Calculated properties

1. Y2CaO4 (Cmcm): LDA calculated largest eigenvalue gap in the neighborhood of the Fermi level 2.988 eV, calculated E_gap (HOMO-LUMO) 2.988 eV
2. D019 InNi3, Pt_Ni center, 1 in 18: MACE-MPA-0 (machine-learned potential) ΔE_sub -0.46 eV
3. 4H-SnS2 (P63mc), Li_Sn center, 1 in 8: r2SCAN+rVV10 ΔE_sub 2.81 eV
4. BeZnTe2 (Pna21), (010) surface, 16.5 Å film: r2SCAN E_surf 0.32 J/m^2
5. Al2CaO4 (P21/m): PET-OMat-S (machine-learned potential) volume 10.7 A^3/atom; vs experiment: Al2CaO4 (P21/c): volume = 12.76 Å³/atom (diffraction)
6. IrFe14V (Cmmm), Vac_Fe^× center (site 3 of 6), 32-atom cell: r2SCAN (remark: doubtful) mean radial displacement of the defect's first coordination shell (positive outward) -0.061 Å, maximum host-atom displacement 0.071 Å
7. Ag2ZnSiO4 (Pc), Rh substituting for Zn, 1 in 4: HSE06 ΔE_sub 3.36 eV
8. SrSbAsO6 (P312): SCAN+rVV10 (remark: doubtful) hole effective mass (harmonic mean over directions) 4.399 m0
9. GaScY (P4/nmm): PET-MAD-S 1.6 (machine-learned potential) c44 39.41 GPa, Poisson's ratio νH in the Hill approximation 0.269
10. ReRb2FCl5 (I4mm), S_Cl center (site 1 of 2), 1 in 20: r2SCAN+D3(BJ) calculated largest eigenvalue gap in the neighborhood of the Fermi level 0.748 eV, calculated E_gap (HOMO-LUMO) 0.748 eV
11. ZnCdS2 (I-42d): HSE12s calculated direct gap Eg,dir 2.720 eV
12. PtCo2Hf5 (Fmmm), Ir_Co center, 1 in 8: PBEsol DOS within ~0.4 eV of EF 1.054 states/eV per atom
13. (110) Al4Co5W surface (P4/mmm), 3.9 Å film: PBEsol DOS within ~0.2 eV of EF 0.930 states/eV per atom, electron spin polarization in an energy window around EF -40.08 %, maximum atom-resolved spin moment 1.158 μB
14. Po2Bi2Se (R-3m): r2SCAN+D3(BJ) a-axis lattice constant 4.370 Å, unit-cell edge length c 31.11 Å
15. (100) Ag2MgGeO4 surface (I-4), 7.5 Å film: HSE12s ionization potential (IP) 7.24 eV
16. Au3RbSi (R3), V_Au^× center, 35-atom cell, from the pure elements: mBEEF (remark: doubtful: it includes the strain energy of another functional's geometry) energy of formation 0.14 eV
17. Al4NAs3 (C2), H_i^× center, 48-atom cell: AM05 DOS within ~0.4 eV of EF 0.149 states/eV per atom
18. VIr2Al8 (Immm), (001) surface, 11.1 Å film: r2SCAN+SOC E_surf 2.12 J/m^2
19. SnPd9Hf2 (P4/mmm), Ta_Hf center, 1 in 4: HSE06 ΔE_sub 1.99 eV
20. Sn3TaS6Se2, V_Sn^× center (next to 6 S) in a sheet, 36-atom cell: HSE06 DOS within ~0.4 eV of EF 0.207 states/eV per atom
21. (10-11) HfCaO3 surface (R-3), 9.1 Å film: HSE06 E_surf 1.34 J/m^2
22. Pt4Ti3Si4 (C2/m), Sn_Si center (next to 6 Pt and 3 Ti), 1 in 12: optPBE-vdW DOS within ~0.4 eV of EF 0.577 states/eV per atom
23. Zn5Co2La (Immm): BEEF-vdW DOS within ~0.2 eV of EF 0.583 states/eV per atom
24. alpha-Gd2S3, Se_S center (site 3 of 3), 1 in 24: PBEsol cell spin magnetic moment 112 μB, maximum atom-resolved spin moment 6.926 μB